{"compound": "Al₃P₂As", "space_group": "#44", "system": "-1.6% (001) biaxial strain", "method": "PET-OMAD-S (machine-learned potential)", "E(ε) − E(0) [meV/atom]": 3.847, "direction-averaged in-plane stress σ_ip (positive for tension) [GPa]": -1.845}
{"compound": "WMoGa₂O₈F₂", "space_group": "#115", "system": "uniaxial [100] strain of +1.6%, laterally clamped", "method": "DFT-r2SCAN", "E(ε) − E(0) [meV/atom]": 2.400, "uniaxial stress (tension positive) [GPa]": 3.628}
{"compound": "ZrLuGe", "space_group": "#129", "method": "PET-OMAD-S (machine-learned potential)", "bulk modulus B_0 [GPa]": 84}
{"compound": "In₃CuSb₂Te₂", "space_group": "#115", "method": "DFT-r2SCAN", "a-axis length [Å]": 4.546, "c-axis lattice parameter [Å]": 12.69, "density ρ [g/cc]": 5.742, "average distance from each atom to its closest neighbor [Å]": 2.741, "minimum distance from Cu to its nearest neighbors [Å]": 2.617, "longest Cu bond length in the first coordination shell [Å]": 2.617}
{"compound": "GaBP2", "space_group": "P-4m2", "system": "+1% uniaxial strain along [001]", "method": "DFT-r2SCAN", "average strain perpendicular to the loading direction [%]": -0.244}
{"compound": "LiKSe", "space_group": "#129", "method": "HSE06@PBE", "calculated VBM–CBM gap [eV]": 3.60}
{"compound": "Sr2Sc2O5", "space_group": "C2/m", "system": "at 2.5 GPa", "method": "DFT (LDA)", "calculated E_g (direct) [eV]": 3.379}
{"compound": "AlMn₃Cr₂", "space_group": "#123", "system": "at 10 gigapascals", "method": "rSCAN", "cell volume per atom [Å3/atom]": 10.8}
{"compound": "Rb₂GeF₄Br₂", "space_group": "#139", "method": "DFT-r2SCAN", "min. optical phonon freq. at Γ (imag. as negative) [1/cm]": 28.86, "mean clamped-ion dielectric constant": 2.264, "n_avg (long-wavelength limit, mean over directions)": 1.505, "birefringence Δn (n_e − n_o)": 0.096}
{"compound": "rock salt SrO", "system": "-0.5% uniaxial strain parallel to [110]", "method": "DFT (LDA)", "cell volume per atom [Å3/atom]": 16.3, "measured": "unstrained SrO (Fm-3m): volume 17.18 Å³/atom (diffraction)"}
{"compound": "RhRbS₂", "space_group": "#166", "method": "M11-L", "reciprocal of the direction-averaged inverse hole effective mass [m₀]": 1.289}
{"compound": "AgPdY₂", "space_group": "#123", "system": "under biaxial strain of +2% in the (110) plane, other dimensions fixed", "method": "DFT-PBEsol", "remark": "without LO-TO splitting", "highest optical phonon frequency at Γ [1/cm]": 162}
{"compound": "AgPt₂Ru", "space_group": "#123", "method": "optPBE-vdW", "cell volume per atom [Å3/atom]": 15.8}
{"compound": "VLuYAsO₈", "space_group": "#119", "method": "SevenNet-l3i5 (machine-learned potential)", "elastic constant C44 [GPa]": 50.35, "maximum phonon frequency at Γ (simulation cell) [1/cm]": 866.0, "excess enthalpy over a mechanical mixture of I-4m2 Y₂VAsO₈ and I-4m2 Lu₂VAsO₈ [meV/atom]": 8.362, "Poisson's ratio (Voigt–Reuss–Hill average)": 0.325, "longitudinal sound speed in the polycrystalline material [km/s]": 6.061, "isotropic aggregate V_S [km/s]": 3.088}
{"compound": "Ti4Cd3Hg", "space_group": "I4/mmm", "method": "PBEsol+SOC", "magnetic moment per atom [μB/atom]": 0.44}
{"compound": "SrAlGaPo4", "space_group": "I222", "method": "DFT-r2SCAN", "calculated VBM–CBM gap [eV]": 0.58}